Computed values

DFT-PBE gives ZnO (F-43m) an atomic volume of 12 Å³ per atom. As measured, ZnO (P63mc) has a volume of 11.90 Å³/atom (298 K, diffraction). rVV10 predicts that cristobalite-type BPO4 (I-4) (at 16 GPa) has an atomic volume of 9 Å³ per atom. Measurements on BPO4 (I-4) at ambient pressure find a volume of 10.38 Å³/atom (diffraction). GFN1-xTB (tight binding) predicts that tetragonal ordered Ge<sub>0.25</sub>Si<sub>0.75</sub> (No. 115) (-2.4% biaxial strain parallel to (001)) has an atomic volume of 22 Å³ per atom. DFT-PBEsol predicts that zinc-blende GaAs (F-43m) has an atomic volume of 23 Å³ per atom. In experiments on it, the volume is 22.59 Å³/atom (diffraction). PW91 gives tetragonal aluminum (No. 141) an atomic volume of 19 Å³ per atom. When Al (Fm-3m) is measured, the volume is 16.41 Å³/atom (diffraction). DFT (r2SCAN) predicts that Ta3Sb (Pm-3n) has an atomic volume of 18 Å³ per atom. Measurements on it find a volume of 18.24 Å³/atom (diffraction). PET-OMAD-S (machine-learned potential) gives cubic lead fluoride (No. 225) an atomic volume of 17 Å³ per atom. Experimentally, it has a volume of 17.38 Å³/atom (diffraction). GFN1-xTB (tight binding) gives w-boron nitride (under an applied pressure of 10 GPa) an atomic volume of 6 Å³ per atom. As measured, BN (F-43m) at ambient pressure has a volume of 5.91 Å³/atom (diffraction). WC predicts that trigonal AgTiS<sub>2</sub> (No. 164) has an atomic volume of 17 Å³ per atom. DFT-PBE predicts that face-centered cubic iridium has an atomic volume of 15 Å³ per atom. In experiments on it, the volume is 14.15 Å³/atom (diffraction). PW91 gives CaC2-type yttrium dicarbide (under uniaxial strain of -1% in the [001] direction) an atomic volume of 14 Å³ per atom. As measured, unstrained YC2 (I4/mmm) has a volume of 13.95 Å³/atom (diffraction). DFT-PBE predicts that cubic ordered Sr<sub>0.25</sub>Ca<sub>0.75</sub>S (No. 221) has an atomic volume of 25 Å³ per atom.